Computed values

Within DFT-PBEsol, α-yttrium trialuminide ((0001) plane strained biaxially by -3.6%) is found to have a relative change in the (0001) interplanar spacing of 3.331 %.
A 2D slab of NbOSe was studied in PW91 (remark: doubtful), where its E_vac − E_F equals 5.3 eV.
germania (GeO2) (Pccn) ((001) plane strained biaxially by +1.5%) was studied in DFT-r2SCAN, where its calculated bandgap equals 3.8 eV. When unstrained GeO2 (rutile, P42/mnm) is measured, the band gap is 4.68 eV.
Within DFT-PBEsol, HfZrGe2O8 (P2) (applied [010]–[001] shear of +2.25%) (remark: doubtful) is found to have an orientationally averaged effective hole mass (harmonic average) of 1.665 mₑ.
Within DFT-r2SCAN, PtAs2 (Pa-3) is found to have a heat of formation of -0.6 eV per atom. Experimentally, it has a formation enthalpy of -176 kJ/mol (give or take 0.051, at 298 K, from decomposition pressures by torsion effusion).
Co2Pt2SnSb (R3m) was studied in DFT-PBEsol, where its heat of formation equals 0.0 eV per atom.
NbMoN2 (P-6m2) was studied in PET-OMAD-S (machine-learned potential), where its lowest optical-branch frequency at the BZ center (negative for an imaginary mode) equals 178.8 1/cm.
W3MoC4 (Amm2) was studied in DFT-PBE, where its a-axis lattice constant equals 2.922 Å, its unit-cell parameter b equals 5.685 Å, its unit-cell parameter c equals 10.11 Å, its D_calc equals 13.75 g/cm^3, its average distance from each atom to its closest neighbor equals 2.202 Å and its d_min(W–first shell) equals 2.199 Å.
Within TPSS, Fe5Pt2Ni4Ag (Pmm2) (remark: doubtful: it includes the strain energy of another functional's geometry) is found to have a heat of formation of 0.0 eV per atom.
Within DFT-PBEsol, Ti2PtNiSi4 (Pm) (+1% (001) biaxial strain, out-of-plane dimension fixed) is found to have a DOS within ~0.2 eV of E_F of 0.318 states/eV per atom.
Ga3PAs2 (P3m1) was studied in DFT (LDA), where its volume per atom equals 22 Å3/atom.
AlTaO4 (P-421m) was studied in DFT-r2SCAN (remark: doubtful: it includes the strain energy of another functional's geometry), where its heat of formation equals -3.1 eV per atom.
Within DFT-PBE, silicon carbide (SiC) (P6_3/mmc) (remark: doubtful: it includes the strain energy of another functional's geometry) is found to have an energy relative to the P3m1 phase of 787.2 meV atom⁻¹.
Within DFT-PBE, SrSn3 (Pm-3m) is found to have a compression modulus of 41 GPa.
Within DFT-PBE, TaAsO (P2_1/c) is found to have a mean bond length between the As site and its 4 nearest neighbours of 2.716 Å.
KRbSn2O3 (R-3m) was studied in DFT-r2SCAN, where its volume per atom equals 22 Å3/atom.
Within DFT-r2SCAN, Zn5S4Se (I-4m2) (-2.4% biaxial strain in the (001) plane) is found to have an a-axis lattice constant of 3.758 Å, a unit-cell parameter c of 27.95 Å, a D_calc of 4.493 g/cm^3, an average distance from each atom to its closest neighbor of 2.333 Å, a d_min(Se–first shell) of 2.414 Å and a longest Se–neighbour distance in the first coordination sphere of 2.414 Å.
Within DFT-r2SCAN, mercury telluride (HgTe) (P6_3/mmc) is found to have a mean Fermi speed of 3.510 10⁵ m/s.
MnNi3O4 (P2/m) (+2% (001) biaxial strain, out-of-plane dimension fixed) was studied in rigid-ion Morse (force field), where its strain energy per atom equals 9.062 meV atom⁻¹ and its average of the two in-plane principal stresses (tension taken as positive) equals 7.079 GPa.
Re3Mn3Pt2 (P-6m2) was studied in PET-OMat-S (machine-learned potential), where its lowest optical-branch frequency at the BZ center (negative for an imaginary mode) equals 74.94 1/cm.
Within DFT-r2SCAN, ZrRuSi (P-62m) ((11-20) plane strained biaxially by +3%) is found to have a relative change in the (11-20) interplanar spacing of -2.233 %.
rock-salt zirconium nitride (Fm-3m) (+4.5% (110) biaxial strain, out-of-plane dimension fixed) was studied in SevenNet-l3i5 (machine-learned potential), where its strain energy per atom equals 75.80 meV atom⁻¹ and its average of the two in-plane principal stresses (tension taken as positive) equals 19.78 GPa.
Ga2AlN3 (P3m1) (applied [1-100]–[0001] shear of +6.75%) was studied in PBE0@PBE, where its calculated bandgap equals 3.9 eV. Experimentally, Ga2AlN3 (alloy, P63mc) has a band gap of 4.09 eV (film, photoluminescence peak).
BaMgFeH6 (F-43m) was studied in SevenNet-0 (machine-learned potential), where its lowest optical-branch frequency at the BZ center (negative for an imaginary mode) equals -587.3 1/cm.
Within DFT-PBEsol, CsRbMnHgF6 (P4/nmm) (remark: doubtful) is found to have an electron band mass of 2.53 mₑ.
Within PET-OMAD-S (machine-learned potential), V2Si3Ge (Amm2) is found to have a volume per atom of 13 Å3/atom.
Within PBE+D3(BJ), ZrSnSSe3 (P3m1) ((0001) plane strained biaxially by +2%) is found to have a volume per atom of 25 Å3/atom.
Within DFT-PBE, MgSn5O6 (P3m1) is found to have a calculated bandgap of 0.9 eV.
Within LAK, Ca2AuN (Fm-3m) is found to have a lowest optical-branch frequency at the BZ center (negative for an imaginary mode) of -148.9 1/cm.
Within SCAN, Pb2SnSe3 (Pmmm) is found to have a DOS within ~0.4 eV of E_F of 0.340 states/eV per atom.
Within DFT (LDA), YScIn2N4 (P2/m) is found to have a compression modulus of 196 GPa.
Within DFT-r2SCAN, GeSi3O8 (Immm) (+4.5% shear strain between [010] and [001]) is found to have an electron band mass of 0.40 mₑ.